As measured, NaInS2 (rhombohedral layered, R-3m) has a highest zone-centre phonon of 293 cm⁻¹ (film, 300 K, Raman). At the PET-MAD-S 1.6 (machine-learned potential) level, NaInS2 (R3m) (remark: without LO-TO splitting) shows a highest Γ-point phonon frequency of 293 cm-1.
According to SevenNet-l3i5+D3(BJ) (machine-learned potential), GePtO4 (I41md) (remark: without LO-TO splitting) has a highest Γ-point phonon frequency of 769 cm-1.
According to SevenNet-l3i5 (machine-learned potential), PtS (P42/m) (-1.5% biaxial strain in the (001) plane) (remark: without LO-TO splitting) has a highest Γ-point phonon frequency of 407 cm-1.
According to rev-vdW-DF2, BaPbI (R-3m) (remark: without LO-TO splitting) has a highest Γ-point phonon frequency of 115 cm-1.